Computed values

Compound  Symmetry  System  Functional  Remark  Result  expt.
BaMn2P2  P-3m1  -  WC  -  mean density of states in a window of roughly ±0.2 eV centred on E_F 0.722 states/eV per atom; spin polarization P close to the Fermi level 7.00 %; largest single-site spin moment (m_max) 1.774 Bohr magnetons  BaMn2P2 (ThCr2Si2-type tetragonal, I4/mmm): ordered moment 4.2 μB (powder, for Mn, neutron diffraction)
WNb  Pm-3m, no. 221  -  SCAN  -  mean density of states in a window of roughly ±0.2 eV centred on E_F 0.547 states/eV per atom; average electron speed at the Fermi level 8.722 10⁵ m/s  -
cubic perovskite MoCaO3  Pm-3m, no. 221  -  PBEsol  -  mean density of states in a window of roughly ±0.2 eV centred on E_F 0.347 states/eV per atom  -
NiCoTiSi6  P3m1, no. 156  +2% uniaxial deformation along [11-20], cell otherwise fixed  LDA  -  mean density of states in a window of roughly ±0.2 eV centred on E_F 0.280 states/eV per atom  -
CrTe2 (chromium ditelluride)  -  free-standing 2D crystal, uniaxial strain ε_xx = -0.8%, x ∥ shortest lattice vector  r2SCAN  -  mean density of states in a window of roughly ±0.2 eV centred on E_F 0.391 states/eV per atom; spin polarization P close to the Fermi level 50.48 %; largest single-site spin moment (m_max) 2.984 Bohr magnetons  -
SnIn3Ag3Sb  Pmm2, no. 25  +2.4% uniaxial deformation along [010], cell otherwise fixed  r2SCAN  -  mean density of states in a window of roughly ±0.2 eV centred on E_F 0.359 states/eV per atom  -
Sn2Ni2La  I4/mmm, no. 139  -  r²SCAN+rVV10  -  mean density of states in a window of roughly ±0.2 eV centred on E_F 0.739 states/eV per atom  -
NiTi3Si4  Pm, no. 6  +0.75% uniaxial deformation along [001]  PBE  -  mean density of states in a window of roughly ±0.2 eV centred on E_F 0.586 states/eV per atom; energy relative to the unstrained structure 0.138 meV atom⁻¹; longitudinal stress in uniaxial tension (+) or compression (−) 0.272 GPa  -
Ni4PtCoFe4  Pm, no. 6  -  r2SCAN  -  mean density of states in a window of roughly ±0.2 eV centred on E_F 0.666 states/eV per atom; spin polarization P close to the Fermi level -54.45 %; largest single-site spin moment (m_max) 3.068 Bohr magnetons  -
In2GaSe4  P3m1  on the lattice of In2GaS4  PBE+D3(BJ)  -  mean density of states in a window of roughly ±0.2 eV centred on E_F 0.439 states/eV per atom  -
GeTaCSn  P3m1  -  PBE  -  mean density of states in a window of roughly ±0.2 eV centred on E_F 0.643 states/eV per atom  -
antiperovskite Sc3AlC  Pm-3m  -  PBEsol  doubtful  mean density of states in a window of roughly ±0.2 eV centred on E_F 0.217 states/eV per atom  -
CrPbO3  Pm-3m, no. 221  in the unit cell of PbVO3  optB88-vdW  -  mean density of states in a window of roughly ±0.2 eV centred on E_F 0.616 states/eV per atom; spin polarization P close to the Fermi level 99.98 %; largest single-site spin moment (m_max) 1.977 Bohr magnetons  unstrained CrPbO3 (cubic perovskite, Pm-3m): ordered moment 2.2 μB (powder, for Cr, neutron diffraction)
NiSrOTe  Cmcm, no. 63  4 GPa  PBEsol  doubtful: the average over energy may be far from the value at the Fermi level itself, and can even change the other way  mean density of states in a window of roughly ±0.2 eV centred on E_F 0.350 states/eV per atom  -
Al3Ga2Ni5  P4/mmm, no. 123  -  PBE  -  mean density of states in a window of roughly ±0.2 eV centred on E_F 0.419 states/eV per atom  -
MoW4N5  P-6m2, no. 187  -  PBE  doubtful  mean density of states in a window of roughly ±0.2 eV centred on E_F 0.560 states/eV per atom  -